With r2SCAN+rVV10, we obtain for ZnInAlTe2Se2 in P1 a one-dimensional r.m.s. amplitude of vibration of zinc atoms at 298 K of 0.124 Å, a one-dimensional r.m.s. amplitude of vibration of indium atoms at 298 K of 0.117 Å, a one-dimensional r.m.s. amplitude of vibration of aluminum atoms at 298 K of 0.109 Å, a one-dimensional r.m.s. amplitude of vibration of tellurium atoms at 298 K of 0.109 Å and a one-dimensional r.m.s. amplitude of vibration of selenium atoms at 298 K of 0.110 Å.
Calculations on InGa3O6 in Cm with DFT-r2SCAN yield a one-dimensional r.m.s. amplitude of vibration of indium atoms at 0 K of 0.033 Å, a one-dimensional r.m.s. amplitude of vibration of gallium atoms at 0 K of 0.039 Å and a one-dimensional r.m.s. amplitude of vibration of oxygen atoms at 0 K of 0.055 Å.
Calculations on Li7SbO6 in R3 with DFT-r2SCAN yield a ΔE_hull of 23 meV atom⁻¹, a cohesive energy (E_coh) of 4.19 eV atom⁻¹, a mass density of 3.45 g/cm^3 and a formation energy with SOC of -2.000 eV atom⁻¹.
Calculations on conduction electrons in CaFe2O4-type magnesium aluminate with HSE06 + spin-orbit coupling yield a Seebeck coefficient S at T = 600 K and doping concentration 1e+18 cm⁻³ of -460 μV K⁻¹, a Seebeck coefficient S at T = 600 K and doping concentration 1e+19 cm⁻³ of -266 μV K⁻¹ and a Seebeck coefficient S at T = 600 K and doping concentration 1e+20 cm⁻³ of -100 μV K⁻¹.
With r2SCAN + spin-orbit coupling, we obtain for holes in ScVO4 in Cmcm a Seebeck coefficient S at T = 300 K and doping concentration 1e+18 cm⁻³ of 725 μV K⁻¹, a Seebeck coefficient S at T = 300 K and doping concentration 1e+19 cm⁻³ of 527 μV K⁻¹, a Seebeck coefficient S at T = 300 K and doping concentration 1e+20 cm⁻³ of 329 μV K⁻¹ and a Seebeck coefficient S at T = 300 K and doping concentration 1e+21 cm⁻³ of 134 μV K⁻¹.
Calculations on KGeON in Pca21 with DFT-r2SCAN yield a one-dimensional r.m.s. amplitude of vibration of potassium atoms at 298 K of 0.115 Å, a one-dimensional r.m.s. amplitude of vibration of germanium atoms at 298 K of 0.066 Å, a one-dimensional r.m.s. amplitude of vibration of oxygen atoms at 298 K of 0.101 Å and a one-dimensional r.m.s. amplitude of vibration of nitrogen atoms at 298 K of 0.083 Å.
With HSE06 + spin-orbit coupling, we obtain for conduction electrons in Rb2O2 (rubidium peroxide) in Immm a Seebeck coefficient S at T = 900 K and doping concentration 1e+18 cm⁻³ of -648 μV K⁻¹, a Seebeck coefficient S at T = 900 K and doping concentration 1e+19 cm⁻³ of -450 μV K⁻¹, a Seebeck coefficient S at T = 900 K and doping concentration 1e+20 cm⁻³ of -255 μV K⁻¹ and a Seebeck coefficient S at T = 900 K and doping concentration 1e+21 cm⁻³ of -86 μV K⁻¹.
Calculations on Cu2HgGeTeSe3 in Cm with r2SCAN+rVV10 yield an average on-site IFC (Cu) of 67 N/m, an average on-site IFC (Hg) of 64 N/m, an average on-site IFC (Ge) of 174 N/m, an average on-site IFC (Te) of 135 N/m and an average on-site IFC (Se) of 127 N/m.
Calculations on Li2BeSiS4 in I-4 with DFT-r2SCAN yield a cV(298 K) of 0.894 J g⁻¹ K⁻¹.
Calculations on conduction electrons in Zn4SeS3 in P-43m with HSE06 + spin-orbit coupling yield a Seebeck coefficient S at T = 600 K and doping concentration 1e+18 cm⁻³ of -373 μV K⁻¹, a Seebeck coefficient S at T = 600 K and doping concentration 1e+19 cm⁻³ of -186 μV K⁻¹ and a Seebeck coefficient S at T = 600 K and doping concentration 1e+20 cm⁻³ of -59 μV K⁻¹.
With DFT-r2SCAN, we obtain for Sc4As2PS in P2/m a resistivity ρ at 300 K of 16.0 uOhm cm.
With r2SCAN + spin-orbit coupling, we obtain for electrons in BaAl2Te4 in Cccm a Seebeck coefficient S at T = 600 K and doping concentration 1e+18 cm⁻³ of -443 μV K⁻¹, a Seebeck coefficient S at T = 600 K and doping concentration 1e+19 cm⁻³ of -250 μV K⁻¹ and a Seebeck coefficient S at T = 600 K and doping concentration 1e+20 cm⁻³ of -95 μV K⁻¹.
With r2SCAN + spin-orbit coupling, we obtain for conduction electrons in Cs2PdF6 in Fm-3m (remark: The electrons are so heavy that they may hop rather than move in bands, which the calculation assumes) a Seebeck coefficient S at T = 900 K and doping concentration 1e+18 cm⁻³ of -820 μV K⁻¹, a Seebeck coefficient S at T = 900 K and doping concentration 1e+19 cm⁻³ of -622 μV K⁻¹, a Seebeck coefficient S at T = 900 K and doping concentration 1e+20 cm⁻³ of -423 μV K⁻¹ and a Seebeck coefficient S at T = 900 K and doping concentration 1e+21 cm⁻³ of -222 μV K⁻¹.
With HSE06 + spin-orbit coupling, we obtain for p-type carriers in Ag3TaTe2Se2 in Cmm2 a maximum PF/τ at 300 K of 5.8 ×10¹⁰ W/(m K² s), a maximum PF/τ at 600 K of 18 ×10¹⁰ W/(m K² s) and a maximum PF/τ at 900 K of 31 ×10¹⁰ W/(m K² s).
Calculations on MgPTe3 in C2/m (at 600 K) with r2SCAN+rVV10 yield a third- to second-order force ratio F3/F2 in percent at classical thermal displacements of 27, a four-phonon share of heat-carrying phonon scattering in per cent of 18 and a coherence contribution to lattice thermal conductivity in percent of 10.
Calculations on BaSnTeO6 in P312 with DFT-r2SCAN yield a maximum thickness-shear electromechanical coupling coefficient k² of 0.7 %, a maximum clamped-film piezoelectric constant e31,f of 0.26 C/m² and a (e31,f²/ε)_max of 0.77 GPa.
With DFT-r2SCAN, we obtain for tetragonal cadmium diphosphide (remark: without LO-TO splitting) an ω_max(Γ) of 467 1/cm. Measurements on CdP2 (P43212) find a highest zone-centre phonon of 465.7 cm⁻¹ (single crystal, infrared reflectance).
With r2SCAN + spin-orbit coupling, we obtain for holes in BaGa2O4 in Cc (remark: The holes are so heavy that they may hop rather than move in bands, which the calculation assumes) a Seebeck coefficient S at T = 300 K and doping concentration 1e+18 cm⁻³ of 752 μV K⁻¹, a Seebeck coefficient S at T = 300 K and doping concentration 1e+19 cm⁻³ of 553 μV K⁻¹, a Seebeck coefficient S at T = 300 K and doping concentration 1e+20 cm⁻³ of 355 μV K⁻¹ and a Seebeck coefficient S at T = 300 K and doping concentration 1e+21 cm⁻³ of 162 μV K⁻¹.
Calculations on holes in Zn2(PO4)(OH) in P-1 with r2SCAN + spin-orbit coupling yield a Seebeck coefficient S at T = 600 K and doping concentration 1e+18 cm⁻³ of 787 μV K⁻¹, a Seebeck coefficient S at T = 600 K and doping concentration 1e+19 cm⁻³ of 588 μV K⁻¹, a Seebeck coefficient S at T = 600 K and doping concentration 1e+20 cm⁻³ of 390 μV K⁻¹ and a Seebeck coefficient S at T = 600 K and doping concentration 1e+21 cm⁻³ of 192 μV K⁻¹.
With DFT-r2SCAN, we obtain for SrCaZn2F8 in I-4 (at T = 300 K) a median phonon mean free path for heat conduction of 6.2 nm, a median heat-carrier speed of 2.4 km/s and a median relaxation time τ of the heat carriers of 2.4 ps.
Calculations on beta-strontium aluminate in P6_3 with DFT-r2SCAN yield a calculated Eg of the non-polar reference phase of 4.76 eV.
Calculations on conduction electrons in CaZnO2 in P3_121 with HSE06 + spin-orbit coupling yield a Seebeck coefficient S at T = 600 K and doping concentration 1e+18 cm⁻³ of -464 μV K⁻¹, a Seebeck coefficient S at T = 600 K and doping concentration 1e+19 cm⁻³ of -270 μV K⁻¹ and a Seebeck coefficient S at T = 600 K and doping concentration 1e+20 cm⁻³ of -104 μV K⁻¹.
With DFT-r2SCAN, we obtain for BaTm2ZnO5 in Pnma an rms displacement of Zn along the a axis at 298 K of 0.073 Å, a square root of the b-axis mean-square displacement of Zn at 298 K of 0.072 Å, a r.m.s. amplitude of thermal vibration of Zn along the c-axis at T = 298 K of 0.064 Å, an rms displacement of O along the a axis at 298 K of 0.079 Å, a square root of the b-axis mean-square displacement of O at 298 K of 0.080 Å and a r.m.s. amplitude of thermal vibration of O along the c-axis at T = 298 K of 0.082 Å.
Calculations on CaMo2O4 in Pmmn (at 600 K) with r2SCAN+U yield a third- to second-order force ratio F3/F2 in percent at classical thermal displacements of 23, a four-phonon share of heat-carrying phonon scattering in per cent of 15 and a coherence contribution to lattice thermal conductivity in percent of 11.